monoclinic gallium selenide in C2/m, two-dimensional (2D) nanosheet, 2 layers by rev-vdW-DF2 -> ionization potential 5.32 eV [experiment: GaSe (P-6m2): ionisation energy 5.4 eV (ultraviolet photoemission in ultrahigh vacuum)]
rhombohedral CoNiSi4 in R-3m, nickel-site iridium, 1 in 4 by GGA-PBEsol -> density of states within about 0.4 eV of the Fermi level 0.228 states/eV per atom
R8 Si in R-3, (10-10) surface, 3.4 Å film, hydrogen-capped by GGA-PBE -> electron affinity 2.79 eV
rhombohedral BaSrZr2O6 in R3m by rigid-ion Morse (force field) (remark: doubtful) -> volume 14.6 Å³ per atom
Sc4O3Se2S in C2, (100) surface, 8.8 Å film by r2SCAN+D3(BJ) (remark: doubtful: the cells may differ in a second way, such as a distortion that only some of them made, so their differences needn't come from the stated change) -> calculated band gap 1.73 eV
rhombohedral Si2Ge3C3 in R3m by revPBE -> volume 14.2 Å³ per atom
cubic NiCu2(110) surface in Fm-3m, 11.4 Å film by r²SCAN (remark: doubtful: it includes the strain energy of another functional's geometry) -> surface energy 1.45 J/m²
monoclinic ordered W0.5Mo0.5O2 in Cm, two-dimensional (2D) nanosheet, 5 layers by r2SCAN+D3(BJ) -> electron affinity 5.50 eV
Ir3Te4Se4 in P-1, neutral Se interstitial, 33-atom cell, from the pure elements by GGA-PBEsol -> formation energy 2.61 eV
orthorhombic In2AlAsSb2(010) surface in Imm2, 6.6 Å film by DFT-LDA -> ionization potential 4.97 eV
rhombohedral Cu6Hg3As4S12 in R3, neutral arsenic-on-sulfur antisite (site 4 of 4), 25-atom cell, from the pure elements by GGA-PBE -> formation energy 0.91 eV
PtAu in P4/mmm by r²SCAN -> volume 16.4 Å³ per atom
ScAgS2 in R3m by GGA-PBEsol -> volume 20.1 Å³ per atom
monoclinic WMoS2Se2 in Cm, two-dimensional (2D) nanosheet, 1 layer by PBE+D3(BJ) -> hole mass (harmonic mean over directions) 0.547 m_e
cerussite (lead carbonate) in Pnma, (010)-oriented surface, 7.9 Å film by HSE06@PBE -> calculated band gap 5.26 eV [experiment: bulk PbCO3 (Pnma): band gap 4.4 eV]
monoclinic Na5InSe2S2 in P21 by MACE-MPA-0 (machine-learned potential) -> shear modulus (Hill average) 9.33 GPa, Young's modulus (Hill average) 24.55 GPa, highest zone-centre vibration of the computed cell 277.9 cm⁻¹, energy of mixing from Na5InS4 and Na5InSe4 in the P21/m structure 0.309 meV/atom, Poisson's ratio (Hill average) 0.316, longitudinal speed of sound in a polycrystal 3.450 km/s